Computed values

BaPAs (P21/m, no. 11) by AM05 (remark: doubtful: it includes the strain energy of another functional's geometry) => formation energy -0.81 eV per atom
TiCaH4 (R-3m, no. 166) by DFT (PBEsol) => formation energy -0.50 eV per atom
arsenic monosulfide (P63mc, no. 186) by HSE06+D3(BJ) (remark: doubtful: it includes the strain energy of another functional's geometry) => formation energy 0.52 eV per atom; vs measured: As4S4 (P21/c): formation enthalpy = -138.1 kJ/mol, or -0.1789 eV/atom (298.15 K, derived from fluorine bomb calorimetry)
nitinol (R-3m, no. 166) by DFT-LDA (remark: doubtful: it relaxed to a cell whose proportions differ from the given one's by over 8%) => formation energy -0.12 eV per atom; vs measured: TiNi (phase not stated): formation enthalpy = -16.05 kcal/mol, or -0.348 eV/atom (298 K)
ScAuTe2 (R-3m) by r2SCAN+SOC (remark: doubtful: it includes the strain energy of another functional's geometry) => formation energy -0.65 eV per atom
Pd3TeS3Se2 (P3m1) by PET-MAD-S 1.6 (machine-learned potential) (remark: doubtful: it includes the strain energy of another functional's geometry) => formation energy -0.27 eV per atom
Al2Ga4InSb7 (R3m, no. 160) by MACE-MPA-0 (machine-learned potential) => formation energy -0.15 eV per atom
Ga3As2Sb (Immm, no. 71) by DFT (PBEsol) => formation energy -0.02 eV per atom
Bi2Sb2STe5, nanosheet by DFT-LDA (remark: doubtful: it includes the strain energy of another functional's geometry) => formation energy -0.15 eV per atom
ZrTi3B2 (P1), P1 order with 41% unlike pairs by r2SCAN meta-GGA => formation energy -0.51 eV per atom
Nb4MnCrB4 (P4/m) by r2SCAN+rVV10 => formation energy -0.66 eV per atom
SnTa2O6 (C2/m, no. 12) by MACE-MPA-0 (machine-learned potential) => formation energy -2.65 eV per atom
AlCuAg2Sc4 (R-3m, no. 166) by DFT (PBEsol) => formation energy -0.32 eV per atom
Al3N2Sb (Immm, no. 71) by PBEsol+D3 (remark: doubtful: it includes the strain energy of another functional's geometry) => formation energy -0.34 eV per atom
PbTi4N2 (Cmcm, no. 63) by r2SCAN meta-GGA => formation energy -1.14 eV per atom
Ni2ZnBr6 (P-31m, no. 162) by HSE06 hybrid DFT (remark: doubtful: it includes the strain energy of another functional's geometry) => formation energy -1.02 eV per atom
Ti8MoWCo6 (I4/mmm) by MACE-MPA-0 (machine-learned potential) => formation energy -0.30 eV per atom
silicon monoselenide (F-43m, no. 216) by BEEF-vdW => formation energy 0.46 eV per atom
Ga4PtRu3 (R-3m, no. 166) by SevenNet-l3i5 (machine-learned potential) => formation energy -0.39 eV per atom
GaInB2P4 (P1, no. 1) by HSE06 hybrid DFT => formation energy -0.10 eV per atom
PdGa6 (P4/mmm) by DFT-LDA (remark: doubtful: it includes the strain energy of another functional's geometry) => formation energy -0.12 eV per atom
ZrTaSTe3 (P3m1) by PET-OMAD-S (machine-learned potential) (remark: doubtful: it includes the strain energy of another functional's geometry) => formation energy -0.73 eV per atom
CdBa2As2 (Ibam, no. 72) by PET-OMAD-S (machine-learned potential) => formation energy -0.90 eV per atom
Mn2HfPb3O9 (P-3m1, no. 164) by r2SCAN meta-GGA => formation energy -2.08 eV per atom
GaCdAg2La4 (R-3m, no. 166) by PET-OMat-S (machine-learned potential) => formation energy -0.37 eV per atom
InGa2Sb3As6 (P3m1) by r2SCAN meta-GGA => formation energy -0.06 eV per atom
Cu2Ge2SSe3 (Cmmm, no. 65) by HSE06 hybrid DFT (remark: doubtful: it includes the strain energy of another functional's geometry) => formation energy -0.08 eV per atom
AgTiF6 (Fm-3m, no. 225) by DFT (PBEsol) => formation energy -2.50 eV per atom
SrBa2Ag3AsSb2 (Amm2, no. 38) by DFT (PBEsol) => formation energy -0.66 eV per atom
ZnSnEu3Te5 (R3m, no. 160) by PET-OMat-S (machine-learned potential) => formation energy -1.09 eV per atom
Pb2P2O5 (Immm) by HSE06 hybrid DFT (remark: doubtful: it includes the strain energy of another functional's geometry) => formation energy -0.95 eV per atom
Pd5NiSi3 (I-4m2, no. 119) by r2SCAN meta-GGA => formation energy -0.57 eV per atom